DFT results

cubic barium dichloride (space group Fm-3m) by PBE => electron effective mass 0.40 electron masses
O3-sodium cobalt oxide (space group R-3m), at a pressure of 5 GPa by PET-OMAD-S (machine-learned potential) => mean lattice thermal conductivity at 300 K 36.51 W/(m K), lattice thermal conductivity across the c axis at 300 K 48.03 W/(m K), lattice thermal conductivity along the c axis at 300 K 13.46 W/(m K), mean lattice thermal conductivity at 300 K with a single isotope of each element 36.53 W/(m K); vs experimental value: NaCoO2 (R-3m) at ambient pressure: thermal conductivity 37 W/(m K) (in the basal plane, 300 K)